{"compound": "trigonal PbZn₂S₂Se", "space_group": "P3m1, trigonal", "system": "in the HgZn₂S₂Se lattice", "method": "PBEsol", "theoretical energy band gap [eV]": 0.7}
{"compound": "rhombohedral InAlSn₂O₆", "space_group": "R3, rhombohedral", "method": "PBEsol", "E_f [eV atom⁻¹]": -1.8}
{"compound": "trigonal In₃Al₃NSb₅", "space_group": "P3m1, trigonal", "method": "rev-vdW-DF2", "theoretical energy band gap [eV]": 0.0}
{"compound": "trigonal TiS₂", "space_group": "P3̄m1, trigonal", "system": "in the SnS₂ lattice", "method": "PBE+D3(BJ)", "stiffness matrix element C33 [GPa]": 5.05, "stiffness matrix element C44 [GPa]": 7.89, "νH": -0.025}
{"compound": "hexagonal V₃TaNb₂C₆", "space_group": "P6̄, hexagonal", "system": "+3.6% shear deformation between [112̄0] and [11̄00]", "method": "r2SCAN", "DOS near EF (about ±0.4 eV) [states/eV per atom]": 0.466}
{"compound": "trigonal PtSnV₂Se₈", "space_group": "P3m1, trigonal", "system": "(0001) in-plane biaxial strain of +2%, no out-of-plane cell relaxation", "method": "rev-vdW-DF2", "average nearest-neighbor distance [Å]": 2.591, "smallest first-neighbour distance of selenium [Å]": 2.523, "maximum distance from Se to its first-shell neighbors [Å]": 2.714}
{"compound": "Nb3ZrCN3", "space_group": "Pm", "system": "+2.4% biaxial strain in the (001) plane", "method": "PBEsol", "volume per atom [Å3/atom]": 11}
{"compound": "cubic CsRbAl₂Cl₆", "space_group": "F4̄3m, cubic", "method": "PET-OMat-S (machine-learned potential)", "volume per atom [Å3/atom]": 29}
{"compound": "trigonal GaAl₃N₄", "space_group": "P3m1, trigonal", "system": "(0001) plane strained biaxially by -0.5%", "method": "PBEsol", "total energy per atom referenced to zero strain [meV per atom]": 0.806, "average in-plane stress (tensile positive) [GPa]": -2.295}
{"compound": "Si", "method": "GFN1-xTB (tight binding)", "νH": 0.264, "empirically estimated Vickers hardness [GPa]": 7.114, "speed of sound (longitudinal, polycrystalline) [km s⁻¹]": 8.320, "speed of sound (shear waves, polycrystal) [km s⁻¹]": 4.713, "θD from elastic constants [K]": 556.9, "experimental value": "Poisson's ratio = 0.279, Knoop hardness = 1150 kgf/mm², or 11.28 GPa (cubic, 298 K), longitudinal speed of sound = 9.05 km/s, transverse speed of sound = 5.35 km/s (298 K, isotropic average from elastic moduli), Debye temperature = 645 K (compiled low-temperature limit)"}
{"compound": "rhombohedral Sn₂Ge₃Se₃Te₂", "space_group": "R3m, rhombohedral", "system": "-1.2% uniaxial strain parallel to [010]", "method": "PET-OMAD-S (machine-learned potential)", "total energy per atom referenced to zero strain [meV per atom]": 0.484, "axial stress under uniaxial loading (tensile positive) [GPa]": -0.526}
{"compound": "orthorhombic Hf₃TiB₄", "space_group": "Cmmm, orthorhombic", "system": "at 9 GPa", "method": "optB86b-vdW", "DOS near EF (about ±0.2 eV) [states/eV per atom]": 0.501}
{"compound": "tetragonal HfWZn₆", "space_group": "P4/mmm, tetragonal", "method": "PET-OMat-S (machine-learned potential)", "E_f [eV atom⁻¹]": 0.0}
{"compound": "SrPbTi2O6", "space_group": "I-42m", "system": "+0.5% biaxial strain in the (001) plane", "method": "PBEsol", "remark": "doubtful", "conduction-band effective mass [m0]": 0.62}
{"compound": "monoclinic Cu₃In₂AlO₆", "space_group": "C2/m, monoclinic", "system": "(010) plane strained biaxially by +4.5%", "method": "PBEsol", "remark": "doubtful: the gap is so narrow that the bands may be inverted", "conduction-band effective mass [m0]": 0.45}
{"compound": "WMoPt3Al7", "space_group": "P312", "system": "-1.5% biaxial strain in the (11-20) plane", "method": "PET-OMat-S (machine-learned potential)", "total energy per atom referenced to zero strain [meV per atom]": 5.406, "average in-plane stress (tensile positive) [GPa]": -3.842}
{"compound": "L12 Cu3Ag", "space_group": "Pm-3m", "system": "+2% biaxial strain in the (001) plane", "method": "rVV10", "theoretical energy band gap [eV]": 0.0}
{"compound": "MoAs", "space_group": "P63/mmc", "method": "r²SCAN+rVV10", "remark": "doubtful: it includes the strain energy of another functional's geometry", "E_f [eV atom⁻¹]": -0.3}
{"compound": "monoclinic LuAg₂MnO₄", "space_group": "C2/m, monoclinic", "method": "PBE", "DOS near EF (about ±0.2 eV) [states/eV per atom]": 0.149, "spin polarization P close to the Fermi level [%]": 98.22, "largest on-site spin moment [μ_B]": 3.630}
{"compound": "cubic KLaHfTiO₆", "space_group": "F4̄3m, cubic", "system": "at 9 GPa", "method": "PBEsol", "remark": "doubtful", "directionally averaged hole effective mass (harmonic mean) [m0]": 1.239}
{"compound": "EuCdZnP2", "space_group": "P3m1", "system": "-1.5% biaxial strain in the (11-20) plane", "method": "PBEsol", "volume per atom [Å3/atom]": 20}
{"compound": "tetragonal SnMgO₂", "space_group": "P4mm, tetragonal", "system": "at 4 GPa", "method": "LDA", "directionally averaged hole effective mass (harmonic mean) [m0]": 0.640}
{"compound": "delta-NbN", "system": "at 8 GPa", "method": "rVV10", "DOS near EF (about ±0.2 eV) [states/eV per atom]": 0.464, "average Fermi velocity [10⁵ m/s]": 8.310}
{"compound": "hexagonal LaZn₃Si₂", "space_group": "P6/mmm, hexagonal", "method": "SevenNet-l3i5 (machine-learned potential)", "remark": "without LO-TO splitting", "top zone-centre optical mode [cm-1]": 315}